Simulation summary

With revPBE, we obtain for tetragonal CsO2 [I4/mmm] a heat of formation of -0.76 eV/atom. When it is measured, the formation enthalpy is -289.73 kJ/mol (298 K).
Calculations on nickel orthosilicate [Fd-3m, cubic] with DFT-r2SCAN (remark: in its own antiferromagnetic order) yield a net magnetization of 0.00 Bohr magnetons per atom.
Calculations on Na2In2SiS6 [Cc] (on the r2SCAN structure) with B3LYP yield a calculated smallest direct band-gap energy E_g,dir of 3.73 eV. As measured, it has a band gap of 3.27 eV (monoclinic).
Calculations on wurtzite magnesium telluride with rVV10 yield an a of 4.615 angstrom and a unit-cell parameter c of 7.501 angstrom. Measurements on MgTe (P63mc) find a = 4.529, c = 7.345 Å (wurtzite).
With optB86b-vdW, we obtain for the rubidium indium sulfide RbInS2 [C2/c, monoclinic] an average volume per atom of 29.6 Å³/atom. Measurements on it find a volume of 29.33 Å³/atom (diffraction).
With MS2, we obtain for spinel cadmium indate an average volume per atom of 13.9 Å³/atom. In the lab, it shows a volume of 13.75 Å³/atom (diffraction).
Calculations on hcp Tm [P63/mmc] with vdW-DF-cx (remark: 4f moments left out) yield a spin moment per Tm atom of 0.00 μB. Measurements on it find an ordered moment of 7 μB (hexagonal, for Tm, neutron diffraction).
Calculations on alpha-gallium telluride (on the r2SCAN+rVV10 structure) with G₀W₀@PBE yield a calculated smallest direct band-gap energy E_g,dir of 1.69 eV. In the lab, it shows a band gap of 1.7 eV (monoclinic).
With DFT-PBEsol, we obtain for B2 cesium auride a heat of formation of -0.18 eV/atom.
Calculations on the cesium magnesium tin selenide Cs2MgSn3Se8 [P212121, orthorhombic] with BLYP (remark: it relaxed far from the starting structure) yield a heat of formation of -0.79 eV/atom.
Calculations on garnet-type Co3Al2Si3O12 with optB88-vdW yield a spin moment per Co atom of 2.55 μB.
With vdW-DF2, we obtain for C14 TaMn2 an average volume per atom of 13.9 Å³/atom. In the lab, it shows a volume of 13.26 Å³/atom (diffraction).
Calculations on NiAs-type PtSn [P63/mmc] with LAK yield an a of 4.210 angstrom and a unit-cell parameter c of 5.565 angstrom. In the lab, PtSn (P63/mmc) shows a = 4.111, c = 5.439 Å (NiAs type (B8), X-ray diffraction).
Calculations on chrome carbide [Pnma, orthorhombic] with r2SCAN+rVV10 yield a heat of formation of -0.04 eV/atom. As measured, it has a formation enthalpy of -85.1 kJ/mol (298 K).
With revPBE, we obtain for alpha-sodium metavanadate [C2/c, monoclinic] a calculated smallest direct band-gap energy E_g,dir of 3.26 eV. Measurements on NaVO3 (C2/c) find a band gap of 3.1 eV (powder, 295 K, diffuse reflectance).
Calculations on rutile tin dioxide [P42/mnm, tetragonal] with PBE0 yield an electronic dielectric constant of 3.87. As measured, it has an electronic permittivity of 4.05 (average over crystal directions).
With DFT-r2SCAN, we obtain for L12 Pd3Pb an a of 4.075 angstrom. Experiment gives Pd3Pb (Pm-3m) a = 4.01 Å (L1_2 (AuCu3 type)).
Calculations on cobalt disulfide [Pa-3, cubic] with DFT-PBE yield a heat of formation of -0.36 eV/atom. Measurements on it find a formation enthalpy of -140.2 kJ/mol, or -0.48423 eV/atom (298 K).
Calculations on beta-silver telluride [P21/c, monoclinic] with HSE06+D3 yield an a of 7.925 angstrom, a unit-cell edge length b of 4.361 angstrom, a unit-cell parameter c of 8.921 angstrom and a lattice angle β of 123.02 degrees. Experimentally, it has a = 8.162, b = 4.467, c = 8.973 Å (monoclinic beta phase, P21/c setting, on the paper's own axes).
With OFR2, we obtain for tellurium tetraiodide [I41/amd, tetragonal] a heat of formation of -0.11 eV/atom. As measured, TeI4 (phase not stated) has a formation enthalpy of -35.9 kJ/mol (298.15 K, heat of solution).
Calculations on Pb3Bi(PO4)3 [Cc, monoclinic] (on the r2SCAN structure) with r2SCAN0 yield a calculated VBM–CBM gap of 6.12 eV.
With r2SCAN+U, we obtain for triclinic copper tungstate [P-1, triclinic] an average volume per atom of 11.1 Å³/atom. Experiment gives it a volume of 11.10 Å³/atom (diffraction).
With B3LYP, we obtain for LiAlSi2O6 [C2/c] an aggregate shear modulus of 76.4 GPa, an E (polycrystalline average) of 193 GPa, a Poisson's ratio (polycrystalline average) of 0.262, an elastic constant C11 of 212 GPa, an elastic constant C12 of 83.6 GPa and an elastic constant C13 of 105 GPa. Measurements on it find a shear modulus of 72 GPa (spodumene, single crystal, 298 K, isotropic aggregate value) and a Poisson's ratio of 0.26 (spodumene, isotropic Voigt-Reuss-Hill average from single-crystal elastic constants). Measurements on LiAlSi2O6 (keatite type, P41212) find a Young's modulus of 118 GPa (ceramic).
Calculations on CoFe2O4 [Imma] with PBE+U yield an a of 6.011 angstrom, a unit-cell edge length b of 5.962 angstrom and a unit-cell parameter c of 8.512 angstrom.
With MS2, we obtain for scheelite-type calcium molybdate [I41/a, tetragonal] a bulk modulus K of 82 GPa. As measured, it has a bulk modulus of 80 GPa.
With HSE06+D3, we obtain for rutile manganese(II) fluoride [P42/mnm, tetragonal] (remark: D3 may have made this false) a bulk modulus K of 96 GPa. When it is measured, the bulk modulus is 89.1 GPa (rutile, 293 K, isothermal, Hill average of single-crystal constants, pulse ultrasonic).
With r2SCANh, we obtain for A15 trimolybdenum silicide [Pm-3n, cubic] an average volume per atom of 14.4 Å³/atom. Experiment gives it a volume of 14.61 Å³/atom (diffraction).
Calculations on 1:2 ordered perovskite barium magnesium tantalate (on the r2SCAN structure) with TASK yield a calculated smallest direct band-gap energy E_g,dir of 4.69 eV.
With B3LYP, we obtain for Cs2HgSn3Se8 [P212121] (remark: it relaxed far from the starting structure) a calculated VBM–CBM gap of 2.51 eV. Experiment gives it a band gap of 1.96 eV (orthorhombic).
With vdW-DF2, we obtain for zircon-type europium orthovanadate a heat of formation of -3.08 eV/atom.
Calculations on GdFeO3 [Pnma] with vdW-DF2, under hydrostatic pressure yield a bulk modulus K of 105 GPa. Experimentally, GdFeO3 (Pnma) has a bulk modulus of 182.9 GPa (orthorhombic perovskite, single crystal, high-pressure single-crystal X-ray diffraction).
With vdW-DF-cx, we obtain for wolframite-type manganese tungstate (remark: without LO-TO splitting) a highest optical phonon frequency at Γ of 788 cm-1. In the lab, it shows a highest zone-centre phonon of 885 cm⁻¹ (wolframite, 298 K, highest Raman-active mode, Ag; infrared modes not listed, Raman spectroscopy).